crystal, space group, case, experimental value, method, remark, result
SnPb4Se4Te, R-3m, "(11-20) slab, 4.3 Å thick film", "bulk SnPb4Se4Te (alloy, Fm-3m): band gap 0.14 eV (300 K, handbook value)", DFT-HSE06, -, computed smallest direct gap 1.937 eV
Mn4WTi5, P4/mmm, "(110) slab, 6.3 Å thick film", -, DFT-r2SCAN, doubtful, surface formation energy 1.87 J/m²